Simulation summary

According to DFT (PBE), cubic BiI (Fm-3m) (remark: doubtful: it includes the strain energy of another functional's geometry) has an enthalpy of formation of 0.2 eV/atom. In the lab, BiI (C2/m) shows a formation enthalpy of -0.289 eV/atom (298 K).

According to vdW-DF-C09, SnBr2 (Pnma) (-3.6% biaxial strain in the (001) plane) has an average volume per atom of 29 Å^3/atom.

According to DFT (PBEsol), cubic MgPd (Pm-3m) (lattice fixed to that of MgAg) has an incompressibility of 55 GPa.

At the r2SCAN meta-GGA level, tetragonal N2NbZr (P4/mmm) shows an average volume per atom of 11 Å^3/atom.

According to DFT (PBEsol), trigonal AsCd2MgP (P3m1) (uniaxial [11-20] strain of +2.4%) has a ΔE vs. the undeformed cell of 2.074 meV atom⁻¹ and a uniaxial normal stress (compression negative) of 1.362 GPa.

According to DFT (PBEsol), simple cubic Bi has an average volume per atom of 34 Å^3/atom. Experiment gives Bi (R-3m) a volume of 35.07 Å³/atom (78 K, diffraction).

At the DFT (PBEsol) level, MgTi4O8 (R-3m) (+1.5% biaxial strain in the (0001) plane) shows an average volume per atom of 11 Å^3/atom.

At the HSE06 hybrid DFT level, hexagonal ordered Na0.5Li0.5S (P63/mmc) shows a calculated minimum direct energy gap of 2.021 eV.